## Pb2 S6 Sn3 Zn1 (C2/m, no. 12)
HSE06 results
volume: 24.6 Å³/atom

## rocksalt GaN
TPSS results
volume: 9.6 Å³/atom
expt.: GaN (P63mc): volume = 11.52 Å³/atom (diffraction)

## Cu1 O3 Si1 (Pmma, no. 51), [010] axis strained uniaxially by +1.5%
HSE06+D3(BJ) results
remark: not the ground state
volume: 11.3 Å³/atom
expt.: unstrained Cu1 O3 Si1 (R-3): volume = 15.50 Å³/atom (diffraction)

## Au3 In1 Sb1 (P6̄m2, no. 187)
MACE-MPA-0 (machine-learned potential) results
volume: 23.0 Å³/atom

## Ag2 Al1 In1 Se4 (I4̄, no. 82)
HSE06 results
volume: 26.5 Å³/atom

## Cd4 S6 Se1 Zn3 (R3m, no. 160)
r2SCAN+D3(BJ) results
volume: 22.9 Å³/atom

## As1 C2 In1 Mo4 (P6̄m2, no. 187)
r2SCAN-L results
volume: 14.3 Å³/atom

## Au2Sb (Fm-3m)
OFR2 results
volume: 22.6 Å³/atom

## Cs2 F1 I3 V1 (Immm, no. 71), [010] axis strained uniaxially by +1%
r²SCAN results
volume: 37.4 Å³/atom

## 2H-Au, [112̄0] axis strained uniaxially by -0.5%
SevenNet-0 (machine-learned potential) results
volume: 18.2 Å³/atom
expt.: unstrained Au (P63/mmc): volume = 17.77 Å³/atom (diffraction)

## Mg2 S3 Sr1 (P3̄m1, no. 164)
GGA-PBEsol results
volume: 20.2 Å³/atom

## Al1 Ga2 P1 Sb2 (Imm2, no. 44)
GGA-PBEsol results
volume: 25.7 Å³/atom

## LaCoP (I41md), -1.6% biaxial strain in the (001) plane
BEEF-vdW results
volume: 18.7 Å³/atom

## InAl5PAs5 (Pmm2), at 2 GPa
PET-OMAD-S (machine-learned potential) results
volume: 22.6 Å³/atom

## Si1 Sn1 (P6₃mc, no. 186), (0001) in-plane biaxial strain of -1%
LDA results
volume: 25.4 Å³/atom

## Cd2 Mg1 S2 Te1 (P3m1, no. 156), 3 GPa
mBEEF results
volume: 26.3 Å³/atom

## Cs1 Mg2 P2 Rb1 (P4mm, no. 99)
vdW-DF3-opt2 results
volume: 27.3 Å³/atom

## B32 LiAl, (110) in-plane biaxial strain of +1.5%
GGA-PBEsol results
volume: 16.2 Å³/atom

## Be1 Cd2 Mg1 Te4 (Cm, no. 8)
GGA-PBEsol results
volume: 30.6 Å³/atom

## FrCs2K3Br6 (C2/m)
PET-MAD-S 1.6 (machine-learned potential) results
volume: 42.8 Å³/atom

## Cu4 Rh1 Ti1 (F4̄3m, no. 216)
HSE06 results
volume: 12.7 Å³/atom

## delafossite CuGaO2 (R-3m), at 7.5 GPa
PET-OMat-S+D3(BJ) (machine-learned potential) results
volume: 10.6 Å³/atom
expt.: CuGaO2 (R-3m) at ambient pressure: volume = 11.32 Å³/atom (diffraction)

## As3 In4 P1 (Cm, no. 8)
N12 results
volume: 27.2 Å³/atom

## Mg1 N1 Sc3 (Pm3̄m, no. 221)
GGA-PBEsol results
volume: 17.9 Å³/atom

## Hf3 S1 Se3 Te2 (P3m1, no. 156)
rVV10 results
volume: 27.1 Å³/atom

## MgTiRhAl (F-43m)
LAK results
volume: 15.5 Å³/atom

## Ga1 Hg3 Sr1 (I4mm, no. 107), [100] axis strained uniaxially by -1.5%
r²SCAN results
volume: 25.3 Å³/atom

## Al1 In1 N2 (Cm, no. 8)
GGA-PBEsol results
volume: 12.8 Å³/atom

## I6 Ir1 Li1 Rb2 (P3̄m1, no. 164)
LDA results
volume: 34.8 Å³/atom

## Ag1 Sn2 (Fm3̄m, no. 225), (111) in-plane biaxial strain of +1.6%
vdW-DF results
volume: 28.5 Å³/atom

## Cu4 La1 Zn2 (I4/mmm, no. 139)
r2SCAN+rVV10 results
volume: 15.1 Å³/atom

## Bi1 Ga1 Ge2 Te5 (Cm, no. 8)
r2SCAN0 results
volume: 31.7 Å³/atom